At the r2SCAN+rVV10 level, AlCu₂PSe₄ in No. 82 shows a volume of 22.1 Å^3/atom. At the r2SCAN+rVV10 level, metastudtite UO₂(O₂)·2H₂O shows a volume of 10.8 Å^3/atom. At the HSE06 level, LiPSr in No. 194 shows a volume of 22.1 Å^3/atom. At the r2SCAN level, MnS₂Zn in No. 26 shows a volume of 20.5 Å^3/atom. At the PBE level, Sm2Ni2Zn in Immm shows a volume of 19.4 Å^3/atom. At the PBE level, parkerite-type Bi₂Ni₃Se₂ shows a volume of 19.9 Å^3/atom. As measured, it has a volume of 19.37 Å³/atom (diffraction). According to r2SCAN, Li₃NbO₄ in No. 186 has a volume of 11.1 Å^3/atom. In experiments on Li3NbO4 (C2/m), the volume is 9.39 Å³/atom (20 K, diffraction). According to r2SCAN, La2CuIrO6 in P21/c has a volume of 12.6 Å^3/atom. According to r2SCAN, LuP₃Y₂ in No. 164 has a volume of 22.3 Å^3/atom. At the r2SCAN level, AsLiNi in No. 194 shows a volume of 12.9 Å^3/atom. At the r2SCAN+rVV10 level, BaCuO₆Si₂ in No. 123 shows a volume of 14.0 Å^3/atom. When BaCuO6Si2 (I41/acd) is measured, the volume is 13.86 Å³/atom (diffraction). At the r2SCAN+rVV10 level, HgSe₂Sr in No. 62 shows a volume of 28.5 Å^3/atom.